Simulation summary

Calculations on AgIn2N (P4/mmm) (in the AgLi2N lattice) with MS2 yield a calculated band gap E_g of 0.00 eV.
Calculations on FeSi-type RuSi (P213) with GGA-PBE (remark: without LO-TO splitting) yield a highest optical phonon frequency at Γ of 432 cm^-1.
With LDA, we obtain for YPt5 (P6/mmm) a volume per atom of 17.4 Å³/atom.
With GGA-PBEsol, we obtain for Hg3SSe2 (I-4m2) a formation energy from the elements of -0.19 eV atom⁻¹.
Calculations on CuBiF4 (R-3m) with GGA-PBE yield a CBM effective mass of 0.92 m_0.
Calculations on LiCrS2 (C2/m) (+0.8% (001) biaxial strain) with HSE yield a largest atomic spin magnetic moment of 2.983 Bohr magnetons. When unstrained LiCrS2 (P-3m1) is measured, the ordered moment is 2.26 μB (powder, for Cr, neutron diffraction).
With GGA-PBE, we obtain for xenotime yttrium(III) phosphate a volume per atom of 12.3 Å³/atom. Experiment gives YPO4 (I41/amd) a volume of 11.87 Å³/atom (diffraction).
With GGA-PBEsol, we obtain for ordered MgS0.5Te0.5 (P3m1) (+1% (11-20) biaxial strain) a volume per atom of 27.7 Å³/atom.
With PET-OMat-S (machine-learned potential), we obtain for Cr3Fe3Sn2 (P-6m2) (-2% uniaxial strain along [0001]) an E_strained − E_unstrained of 4.296 meV atom⁻¹ and a uniaxial stress σ (positive in tension) of -5.023 GPa.
Calculations on AlB7N8 (P-6m2) with PET-OMat-S+D3(BJ) (machine-learned potential) yield a volume per atom of 10.2 Å³/atom.
Calculations on ScGe2SbTe5 (P3m1) (-2.4% (0001) biaxial strain, out-of-plane dimension fixed) with B3LYP (remark: doubtful: the step to a band edge, which was taken from another method's bands, may not hold here) yield a calculated E_g (direct) of 1.065 eV.
With LDA, we obtain for Cr2Tl (I4/mmm) (+1% uniaxial deformation along [001]) a lowest zone-center optical phonon frequency (negative if imaginary) of 119.4 cm^-1.